Computed values

BEEF-vdW run on Ta3B4 in Immm, O at the B position (9-fold site), 1/20 substitution finished: mean density of states in a window of roughly ±0.4 eV centred on EF = 0.269 states/eV per atom
hybrid DFT (HSE06) run on MgLaCu2Al (100) in I-4m2, slab thickness = 6.2 Å (remark: doubtful: it includes the strain energy of another functional's geometry) finished: surface energy = 1.10 J m⁻²
r2SCAN+SOC run on Pb5Sn3Te8 in Cmmm, neutral vacant Sn site (site 2 of 2), 32-atom simulation cell, with respect to the elemental phases (remark: doubtful: it includes the strain energy of another functional's geometry) finished: E_form = 1.20 eV
DFT-PBEsol run on ReB2-type ruthenium diboride finished: mean atomic volume = 8.8 Å³ per atom; vs measured: RuB2 (Pmmn): volume = 8.97 Å³/atom (diffraction)
DFT-PBEsol run on Föppl-structure dilithium peroxide, Na at the Li position (site 1 of 2), 1/36 substitution finished: substitutional energy = 0.96 eV
HSEsol run on Rb2VF2Cl4 in C2/m, (110) surface, 16.8 Å film finished: ionization potential = 7.61 eV
hybrid DFT (HSE06) run on MgSc2B6 in P6/mmm, (10-10) surface, 9.3 Å film finished: work function = 3.87 eV
DFT (r2SCAN) run on TaPd in P4/nmm, Zr at the Ta position, 1/16 substitution finished: mean density of states in a window of roughly ±0.4 eV centred on EF = 0.514 states/eV per atom